Simulation summary

trigonal In5AlN6 [P3m1, no. 156]; GFN1-xTB (tight binding); elastic stiffness c44: 23.98 GPa; Poisson's ratio ν_H in the Hill approximation: 0.335; Vickers hardness (empirical model): 4.433 GPa; v_L (polycrystal): 4.541 km/s; transverse sound velocity v_t of the polycrystalline aggregate: 2.264 km/s; θ_D from elastic constants: 296.8 K
cubic NiSi2 [Fm-3m, no. 225], +1.5% biaxial strain in the (111) plane; GFN1-xTB (tight binding); average volume per atom: 15.1 Å³ per atom; vs measured: unstrained NiSi2 (Fm-3m): volume = 13.17 Å³/atom (diffraction)
AgAuSe [Cmcm]; PBEsol (remark: doubtful); G_H: 10.94 GPa; E_VRH: 30.06 GPa; Poisson's ratio ν_H in the Hill approximation: 0.374; v_L (polycrystal): 2.355 km/s; transverse sound velocity v_t of the polycrystalline aggregate: 1.058 km/s; θ_D from elastic constants: 127.3 K
hexagonal ordered Ge0.75Si0.25 [P-6m2, no. 187], +2% uniaxial strain along [0001]; HSE06; calculated minimum direct band gap: 1.064 eV